Q: What does r2SCAN+rVV10 give for anatase TiO$_2$ co-doped with 1 Mg substituting for Ti and 2 interstitial H per 16 formula units (lowest-energy config. found, stress σ = 0, s.g. P1, ideal anatase axes a ≤ b) (remark: not checked against measurements)?
A: The cell parameter a is 3.775 angstrom, the unit-cell dimension b is 3.779 angstrom, the lattice constant c is 9.568 angstrom, the V/Z is 34.12 Å³ and the largest deviation of α, β or γ from 90° is 0.2 degrees.

Q: What does LDA give for rocksalt CaO (stress-free, space group Fm-3m, pseudocubic axes a ≤ b ≤ c) (remark: this method missed its lab check)?
A: The cell parameter a is 4.706 angstrom, the unit-cell dimension b is 4.706 angstrom, the lattice constant c is 4.706 angstrom and the V/Z is 26.06 Å³.

Task: estimate the HSE06 result for Pca2_1 ZrO$_2$:(Al,Gd) with 3.12% Al and 3.12% Gd on the cation sublattice and 1.56% charge-compensating V_O on the O sublattice (zero pressure, one Zr$_{30}$AlGdO$_{63}$ SQS) (remark: not checked against measurements).
Answer: unit-cell parameter a 5.281 angstrom, cell length b 5.068 angstrom and c 5.102 angstrom

Task: estimate the PBEsol result for polar orthorhombic (Pca21) ZrO2 with Mg on 3.12% of the cation sites and compensating vacancies on 1.56% of the O sites ((111) film at -2% biaxial strain, one quasi-random Zr31MgO63 cell) (remark: not checked against measurements).
Answer: unit-cell parameter a 5.204 angstrom, cell length b 5.022 angstrom and c 5.050 angstrom

Q: What does r²SCAN give for GaN:Gd (8.33 cat%), layered hexagonal structure with the layers fixed flat (epitaxially strained to the (0001) plane of the wurtzite phase at +2% biaxial strain, single Ga$_{44}$Gd$_4$N$_{48}$ SQS) (remark: not checked against measurements)?
A: The unit-cell parameter a is 3.307 angstrom and the c is 4.956 angstrom.

Q: What does r2SCAN+rVV10 give for wurtzite ZnO with Mg on 33.3% of the cation sites ((0001) film at +3% biaxial strain, one quasi-random Zn32Mg16O48 cell) (remark: not checked against measurements)?
A: The unit-cell parameter a is 3.336 angstrom and the c is 4.951 angstrom.

Q: What does r²SCAN give for Mo3Pd2N (P4132)?
A: The a-axis lattice constant is 6.824 angstrom.
In the lab, it shows a = 6.818 Å (powder, X-ray diffraction).

Q: What does LDA give for perovskite SrHfO3 with 4 Ba for Sr in 8 formula units (one quasi-random cell, stress-free, space group Pmm2, pseudocubic axes a ≤ b ≤ c) (remark: not checked against measurements)?
A: The cell parameter a is 4.072 angstrom, the unit-cell dimension b is 4.076 angstrom, the lattice constant c is 4.104 angstrom, the V/Z is 68.11 Å³ and the mean interoctahedral B–X–B bond angle is 163.1 degrees.

Q: What does LDA give for Lu-doped wurtzite Al$_{0.83}$Sc$_{0.17}$N with Lu on 2.08% of cation sites (zero pressure, one Al$_{39}$Sc$_8$LuN$_{48}$ SQS) (remark: not checked against measurements)?
A: The unit-cell parameter a is 3.173 angstrom and the c is 4.971 angstrom.

Task: estimate the r2SCAN+rVV10 result for the polar Pca2₁ phase of Hf$_{0.5}$Zr$_{0.5}$O$_2$ with 9.38 cat.% Cd and compensating vacancies on 4.69% of O sites (zero pressure, one Zr$_{15}$Hf$_{14}$Cd$_3$O$_{61}$ SQS) (remark: not checked against measurements; the polar phase is strongly distorted; a more distorted form of the stress-free polar phase is lower).
Answer: unit-cell parameter a 5.221 angstrom, cell length b 5.084 angstrom and c 5.105 angstrom

Task: estimate the r²SCAN result for YPtGe (Pnma) (c > a > b).
Answer: a-axis lattice constant 7.040 angstrom, unit cell dimension b 4.352 angstrom and lattice constant c 7.586 angstrom

Q: What does r²SCAN give for Ti$_3$Ni$_4$ (R-3)?
A: The a-axis length of the hexagonal cell is 11.158 angstrom and the cell dimension c referred to hexagonal axes is 5.005 angstrom.